Computed values

We ran PBEsol on the (102) tetragonal LaCuSb<sub>2</sub> surface (P4/nmm) and found that its surface energy per unit area is 0.86 J m⁻².

We ran r2SCAN on delafossite CuGaO<sub>2</sub> and found that its calculated band-gap energy is 1.27 eV. Experiment gives it a band gap of 2.55 eV (powder, optical absorption).

When orthorhombic CaCoSi<sub>2</sub> (Cmcm) is calculated with r2SCAN, the ΔH<sub>f</sub> is -0.49 eV per atom.

When cubic Sr<sub>2</sub>La<sub>2</sub>Bi<sub>3</sub> (I2<sub>1</sub>3) is calculated with r²SCAN+rVV10, the ΔH<sub>f</sub> is -1.15 eV per atom.